Simulation summary

With GGA-PBEsol, we obtain for AlB3N2P2 [R3m, #160] (at 3 GPa) a unit cell dimension a of 3.028 Å, a lattice parameter c of 29.59 Å, a calculated density of 3.166 g/cc, a mean nearest-neighbor separation of 1.786 Å, a smallest first-neighbour distance of aluminum of 1.855 Å and a maximum distance from Al to its first-shell neighbors of 1.896 Å.

Calculations on Ni2PtPd [C2/m] (-2% biaxial strain in the (001) plane) with GGA-PBEsol yield a unit cell dimension a of 8.320 Å, a lattice parameter b of 2.613 Å, a lattice parameter c of 4.703 Å, a calculated density of 13.79 g/cc, a mean nearest-neighbor separation of 2.550 Å and a smallest first-neighbour distance of platinum of 2.549 Å.

Calculations on Mn2AlSb [P21, #4] (-0.8% biaxial strain in the (100) plane) with GGA-PBE yield a unit cell dimension a of 4.970 Å, a lattice parameter b of 4.952 Å, a lattice parameter c of 4.904 Å, a calculated density of 7.116 g/cc, a mean nearest-neighbor separation of 2.529 Å and a smallest first-neighbour distance of manganese of 2.510 Å.

Calculations on Ti2Nb2MoN5 [Cm, #8] (+2.4% biaxial strain in the (001) plane) with GGA-PBEsol yield a unit cell dimension a of 10.45 Å, a lattice parameter b of 3.064 Å, a lattice parameter c of 7.349 Å, a calculated density of 7.294 g/cc, a mean nearest-neighbor separation of 2.117 Å and a smallest first-neighbour distance of titanium of 2.083 Å.

Calculations on HfMoN2 [P-3m1, #164] with GGA-PBE yield a unit cell dimension a of 2.962 Å, a lattice parameter c of 5.806 Å, a calculated density of 11.39 g/cc and a mean nearest-neighbor separation of 2.229 Å.

With LDA, we obtain for manganese molybdate [Cmmm, #65] (-0.5% biaxial strain in the (010) plane) a unit cell dimension a of 6.353 Å, a lattice parameter b of 6.568 Å, a lattice parameter c of 2.769 Å, a calculated density of 6.177 g/cc, a mean nearest-neighbor separation of 1.879 Å and a smallest first-neighbour distance of molybdenum of 1.915 Å. When unstrained MnMoO4 (C2/m) is measured, the density is 4.05 g/cm³.

Calculations on manganese(II) sulfide [P63/mmc, #194] (-3.6% uniaxial strain along [0001]) with GGA-PBE yield a unit cell dimension a of 3.574 Å, a lattice parameter c of 5.717 Å, a calculated density of 4.568 g/cc, a mean nearest-neighbor separation of 2.510 Å, a smallest first-neighbour distance of manganese of 2.510 Å and a maximum distance from Mn to its first-shell neighbors of 2.510 Å. When unstrained MnS (cubic, Fm-3m) is measured, the density is 3.99 g/cm³ (theoretical density).

Calculations on rutile MnF2 [P42/mnm] with GGA-PBEsol yield a unit cell dimension a of 4.854 Å, a lattice parameter c of 3.273 Å, a calculated density of 4.003 g/cc and a mean nearest-neighbor separation of 2.080 Å. When it is measured, a = 4.88, c = 3.32 Å (rutile type) and the density is 3.93 g/cm³ (tetragonal).

With GGA-PBE, we obtain for MgZn5O6 [R3, #146] (+1% biaxial strain in the (0001) plane) a unit cell dimension a of 5.751 Å, a lattice parameter c of 15.70 Å, a calculated density of 4.954 g/cc, a mean nearest-neighbor separation of 2.004 Å, a smallest first-neighbour distance of oxygen of 1.994 Å and a maximum distance from O to its first-shell neighbors of 2.028 Å.

Calculations on tetragonal zirconium dioxide (-2.4% biaxial strain in the (110) plane) with GGA-PBE yield a unit cell dimension a of 3.598 Å, a lattice parameter c of 5.154 Å, a calculated density of 6.139 g/cc, a mean nearest-neighbor separation of 2.079 Å, a smallest first-neighbour distance of oxygen of 2.079 Å and a maximum distance from O to its first-shell neighbors of 2.079 Å. In experiments on unstrained ZrO2 (tetragonal, P42/nmc), a = 5.11 Å (face-centred fluorite-type cell) and the density is 6.1 g/cm³.

With r²SCAN, we obtain for monoclinic dicopper tin trisulfide (+2.4% biaxial strain in the (001) plane) a unit cell dimension a of 6.800 Å, a lattice parameter b of 11.78 Å, a lattice parameter c of 6.584 Å, a calculated density of 4.598 g/cc, a mean nearest-neighbor separation of 2.337 Å and a smallest first-neighbour distance of copper of 2.304 Å. In the lab, Cu2SnS3 (Cc) shows a = 6.65, b = 11.53, c = 6.66 Å (powder, on the paper's own axes). In the lab, unstrained Cu2SnS3 (monoclinic, Cc) shows a density of 4.708 g/cm³ (X-ray density).

With GGA-PBEsol, we obtain for TaO2F [P42/mmc] a unit cell dimension a of 3.946 Å, a lattice parameter c of 7.719 Å, a calculated density of 6.408 g/cc, a mean nearest-neighbor separation of 1.951 Å, a smallest first-neighbour distance of tantalum of 1.930 Å and a maximum distance from Ta to its first-shell neighbors of 1.973 Å.